DFT results

According to DFT (PBEsol), FePdOTe (space group P4/nmm, tetragonal) (remark: without LO-TO splitting) has a highest zone-center phonon frequency of 557 cm⁻¹. According to HSE06 hybrid DFT, a Nb dopant on a Sc site (Nb_Sc) in Ag₂ScSb (space group P4/mmm, tetragonal) (substituted fraction x = 1/8) has a density of states within about 0.4 eV of the Fermi level of 0.263 states/eV per atom. According to r²SCAN+D4, the (100) facet of AgIBr₂ (space group C2/m, monoclinic) (slab thickness = 3.7 Å) has an electron affinity of 4.5 eV. At the HSE06 hybrid DFT level, the (010) facet of ordered Hf₀.₅Zr₀.₃₇₅Ti₀.₁₂₅ (space group Pmn2₁, orthorhombic) (slab thickness = 12.6 Å) (remark: doubtful) shows a density of states within about 0.2 eV of the Fermi level of 0.437 states/eV per atom. According to DFT (PBEsol), the (010) facet of ThLi₂K₂S₄ (space group C2/m, monoclinic) (slab thickness = 4.1 Å) has an ionization potential of 4.7 eV. According to MACE-MPA-0 (machine-learned potential), the (010) facet of VBiO₄ (space group Pbcn, orthorhombic) (slab thickness = 17.8 Å) has a surface energy of 0.2 J/m². At the DFT (PBEsol) level, a 2D slab of SbSeCl shows a lattice constant a of 3.913 Å, a lattice constant b of 13.45 Å and a height between the outermost atoms of 3.300 Å. According to r2SCAN meta-GGA, Bi substituting for Hg (next to 1 S and 3 Se) in Cd4Hg2S5Se (space group P3m1) (1 in 6) (remark: doubtful: the moment doesn't fit the electron count, so bands are partly filled on this k-mesh) has a calculated widest gap near the Fermi level of 0.936 eV and a calculated gap between filled and empty levels of 0.000 eV. At the BEEF-vdW level, the (010) facet of Cu₃Ni₂Pt (space group Cm, monoclinic) (slab thickness = 7.8 Å) shows a work function of 4.8 eV. According to r2SCAN meta-GGA, the (10-10) facet of GaPdO₂ (space group R-3m, rhombohedral) (slab thickness = 8.4 Å) has a surface energy of 1.9 J/m². According to DFT (PBEsol), HfSc₃O₆ (space group P2₁/m, monoclinic) has a density of states within about 0.4 eV of the Fermi level of 0.172 states/eV per atom, a shear modulus (Hill average) of 93.63 GPa, a Young's modulus (Hill average) of 243.3 GPa, a Poisson's ratio (Hill average) of 0.299, a longitudinal speed of sound in a polycrystal of 7.213 km/s and a transverse speed of sound in a polycrystal of 3.861 km/s. At the DFT (PBEsol) level, a neutral Mn vacancy (V_Mn) in AlMnNb₆ (space group Pm-3, cubic) (simulation box of 32 atoms) shows a density of states within about 0.4 eV of the Fermi level of 0.928 states/eV per atom. According to DFT (PBEsol), a W dopant on a Si site (W_Si) in In₂Si₂O₇ (space group C2/m, monoclinic) (16.7% W doping) (remark: doubtful: the moment doesn't fit the electron count, so bands are partly filled on this k-mesh) has a net spin moment of the cell of 1.333 μB and a largest spin moment on one atom of 0.457 μB. At the r2SCAN meta-GGA level, a neutral H interstitial in W3Mo (space group P4/mmm) (32-atom cell, from the pure elements) shows a formation energy of 0.8 eV. In the lab, undoped NbLaO4 (monoclinic fergusonite, C2/c) shows a band gap of 4.35 eV (powder, UV-vis diffuse reflectance). At the revTPSS level, an As dopant on a Nb site (As_Nb) in t-NbLaO₄ (25% As doping) shows a calculated widest gap near the Fermi level of 4.401 eV and a calculated gap between filled and empty levels of 4.401 eV. According to r²SCAN+D3(BJ)-ATM, the (110) facet of AlRu₃Ta₄ (space group P4/mmm, tetragonal) (slab thickness = 10.6 Å) has a surface energy of 2.4 J/m². According to DFT (PBEsol), the (010) surface of La2RuFeSi4 (space group Amm2) (8.4 Å film) has a density of states within about 0.2 eV of the Fermi level of 0.768 states/eV per atom, a spin polarisation near the Fermi level of -24.60 % and a largest spin moment on one atom of 1.521 μB. At the r2SCAN meta-GGA level, the (11-20) facet of InNbHfC (space group P-3m1, trigonal) (slab thickness = 6.4 Å) shows a mean distance to the nearest neighbour of 2.342 Å, a distance between the film's outermost nuclei of 4.901 Å and a shortest distance between two atoms of 2.077 Å. At the r2SCAN meta-GGA level, La2YSb3O8I2 (space group I4mm) shows a volume of 19 Å³ per atom. According to rVV10, BiTeSe₄ (space group P2/m, monoclinic) has a formation energy of -0.1 eV per atom. According to DFT (PBEsol), the (110) facet of Co₄VTi₃ (space group P4/mmm, tetragonal) (slab thickness = 8.3 Å) has a surface energy of 2.1 J/m². In the lab, BaS3 (P-421m) shows an optical gap of 2.6 eV (give or take 0.1, at room temperature, from a Tauc plot of transmittance, on a polycrystalline film). At the HSE06 hybrid DFT level, the (100) facet of BaS₃ (space group Aea2, orthorhombic) (slab thickness = 10.3 Å) shows a calculated smallest direct gap of 2.178 eV. At the PET-OMat-S+D3(BJ) (machine-learned potential) level, the (010) facet of AuK₅Cl₄ (space group C2/m, monoclinic) (slab thickness = 8.9 Å) shows a surface energy of 0.3 J/m². At the DD-r²SCANH level, a neutral Hg interstitial in CdHg4Zn3Te8 (space group Cmm2) (32-atom cell) shows a largest spin moment on one atom of 0.000 μB. At the HSE06 hybrid DFT level, the (010) facet of Sc₄CP₂ (space group Pbam, orthorhombic) (slab thickness = 5.2 Å) (remark: doubtful: it includes the strain energy of another functional's geometry) shows a surface energy of 1.7 J/m². At the r2SCAN meta-GGA level, the (110) surface of Ta2NbWC4 (space group P4mm) (11.1 Å film) shows a mean distance to the nearest neighbour of 2.145 Å, a distance between the film's outermost nuclei of 9.094 Å and a shortest distance between two atoms of 2.024 Å. At the BEEF-vdW level, antiperovskite AlTi₃C shows a density of states within about 0.4 eV of the Fermi level of 0.708 states/eV per atom. According to r²SCAN+SOC, the (101) facet of AuMgBa (space group P4/nmm, tetragonal) (slab thickness = 7.9 Å) has a work function of 3.2 eV. At the HSE06 hybrid DFT level, InPt₄Pd₄ (space group I4/mmm, tetragonal) shows a calculated band gap of 0.0 eV. At the r2SCAN meta-GGA level, Ti12SnPb3 (space group Imm2) shows a calculated band gap of 0.0 eV. At the PET-OMAD-S (machine-learned potential) level, a neutral N vacancy (V_N) in InZr₃CN (space group P-3m1, trigonal) (pure-element reservoirs, 36-atom supercell) shows a formation energy of 3.9 eV. At the rigid-ion Morse (force field) level, TiSrBa₅O₈ (space group Immm, orthorhombic) shows a shear modulus (Hill average) of 35.15 GPa, a Young's modulus (Hill average) of 88.58 GPa, a highest zone-centre vibration of the computed cell of 578.2 cm⁻¹, a Poisson's ratio (Hill average) of 0.260, a longitudinal speed of sound in a polycrystal of 4.534 km/s and a transverse speed of sound in a polycrystal of 2.583 km/s.